DFT results

## trigonal Ga₂AlN₂Sb [P3m1, #156]
MACE-MPA-0 (machine-learned potential) results
bulk modulus K: 62 GPa

## α-MgH₂
PBE+D4 results
bulk modulus K: 47 GPa
experimental value: bulk modulus = 45 GPa (TiO2 type)

## monoclinic Ga₃AlAs₃Sb [Pm, #6]
PET-OMat-S (machine-learned potential) results
bulk modulus K: 55 GPa

## rhombohedral MgZn₆O₇ [R3m, #160]
rigid-ion Morse (force field) results
bulk modulus K: 147 GPa

## hexagonal CdZn₂O₃ [P6₃mc, #186]
DFT-PBEsol results
bulk modulus K: 125 GPa

## hexagonal MoP [P-6m2, #187]
DFT-PBEsol results
bulk modulus K: 238 GPa
experimental value: bulk modulus = 213 GPa (WC-type hexagonal, powder, 300 K, high-pressure synchrotron XRD)

## rhombohedral InGaSe₂ [R3m, #160]
PBE+D3(BJ) results
bulk modulus K: 29 GPa

## hexagonal TaVN₂ [P-6, #174]
SevenNet-0 (machine-learned potential) results
bulk modulus K: 236 GPa

## trigonal LuYO₃ [P3m1, #156]
MACE-MPA-0+D3(BJ) (machine-learned potential) results
bulk modulus K: 162 GPa

## CsCl-type ZrRu
SCAN results
bulk modulus K: 196 GPa

## monoclinic TaNb₅N₆ [Cm, #8]
PET-MAD-S 1.6 (machine-learned potential) results
bulk modulus K: 291 GPa

## InP
DFT-PBEsol results
bulk modulus K: 67 GPa
experimental value: bulk modulus = 71 GPa (cubic)

## HfMo3N4 [P2/m]
MACE-MPA-0 (machine-learned potential) results
bulk modulus K: 346 GPa

## L10 NiFe
DFT-PBE results
bulk modulus K: 199 GPa

## rhombohedral InAlSe₃ [R-3, #148]
PET-OMAD-S (machine-learned potential) results
bulk modulus K: 71 GPa

## zinc-blende CdS [F-43m, #216]
PET-OMAD-S (machine-learned potential) results
bulk modulus K: 60 GPa
experimental value: CdS (wurtzite, P63mc): bulk modulus = 62 GPa (298 K)